{"compound": "AsTe", "space_group": "Fm-3m", "system": "+0.5% biaxial strain in the (111) plane", "method": "GGA-PBE", "computed band gap [eV]": 0.0}
{"compound": "Tl₄SnS₄", "space_group": "P4̄3m", "method": "GW (G₀W₀@PBE)", "computed band gap [eV]": 1.6, "observed": "Tl4SnS4 (P21/c): band gap 1.31 eV"}
{"compound": "GaB3As2Sb2", "space_group": "P3m1", "system": "at 8 GPa", "method": "GGA-PBEsol", "computed band gap [eV]": 0.0}
{"compound": "ZrMoSe₄", "space_group": "P6̄m2", "method": "rVV10", "computed band gap [eV]": 0.0}
{"compound": "AuBiAsBr", "space_group": "R3m", "method": "PBE+D3(BJ)", "computed band gap [eV]": 0.4}
{"compound": "CaZrPd₄As₂", "space_group": "R3̄m", "system": "2 GPa", "method": "GGA-PBE", "computed band gap [eV]": 0.0}
{"compound": "alpha-MgCl₂", "space_group": "R3̄m", "system": "ε_biax = +2.4% in the (0001) plane", "method": "r²SCAN+D4", "computed band gap [eV]": 6.1, "observed": "unstrained MgCl2 (R-3m): band gap 7.5 eV (estimated from Cl K X-ray emission and absorption spectra)"}
{"compound": "ordered In₀.₅Al₀.₅N", "space_group": "P3m1", "system": "5 GPa", "method": "HSE06@PBE", "computed band gap [eV]": 2.2, "observed": "In0.5Al0.5N (alloy, wurtzite, P63mc): optical gap 2.56 eV (film, sputtered on sapphire, degenerate n-type 10^20-10^21 cm-3, Burstein-Moss shifted)"}
{"compound": "In₄Te₂SeS", "space_group": "P3m1", "method": "PBE+D3(BJ)", "computed band gap [eV]": 0.2}
{"compound": "TiNb₃Ru₄", "space_group": "Cmmm", "system": "ε_[100] = +2%, uniaxial", "method": "GGA-PBE", "computed band gap [eV]": 0.0}
{"compound": "MnAg₃", "space_group": "Pmm2", "method": "GGA-PBEsol", "computed band gap [eV]": 0.0}
{"compound": "Cu₂ScGaO₄", "space_group": "P3̄m1", "method": "GW (G₀W₀@PBE)", "computed band gap [eV]": 2.2}
{"compound": "Sc2InGaN4", "space_group": "Pmm2", "method": "GW (G₀W₀@PBE)", "computed band gap [eV]": 2.7}
{"compound": "Ga₂CS", "space_group": "R3m", "system": "uniaxially strained by +2% along [0001], zero transverse strain", "method": "HSE06@PBE", "computed band gap [eV]": 1.8}
{"compound": "Na2TaNbO6", "space_group": "Pmm2", "method": "WC", "computed band gap [eV]": 1.8}
{"compound": "GeSnO4", "space_group": "F-43m", "method": "GW (G₀W₀@PBE)", "computed band gap [eV]": 4.4}
{"compound": "YAl3O6", "space_group": "R3", "system": "+2.4% uniaxial strain along [0001]", "method": "GLLB-SC", "computed band gap [eV]": 8.7}
{"compound": "MoZrN2", "space_group": "P63/mmc", "method": "r²SCAN", "computed band gap [eV]": 0.0}
{"compound": "B20 RuGe", "method": "BLYP", "remark": "doubtful: the gap is so narrow that the bands may be crossed or inverted", "computed band gap [eV]": 0.1, "observed": "band gap 0.15 eV (B20 cubic, ceramic, electrical resistivity)"}
{"compound": "YSn₂", "space_group": "Fd3̄m", "method": "r²SCAN", "computed band gap [eV]": 0.0}
{"compound": "HfGeTi₂O₈", "space_group": "Pmm2", "method": "r²SCAN0", "computed band gap [eV]": 5.0}
{"compound": "Li₂C₃", "space_group": "C2/m", "system": "lattice fixed to that of Li₂N₃", "method": "DFT-LDA", "computed band gap [eV]": 0.0}
{"compound": "HfSiO4", "space_group": "Cmmm", "method": "BLYP", "computed band gap [eV]": 1.8, "observed": "HfSiO4 (amorphous): band gap 6.0 eV"}
{"compound": "ordered Ge₀.₁₂₅Si₀.₈₇₅", "space_group": "P4̄3m", "system": "ε_biax = -2.25% in the (001) plane", "method": "GFN1-xTB (tight binding)", "remark": "doubtful: the gap is so narrow that the bands may be crossed or inverted", "computed band gap [eV]": 0.1}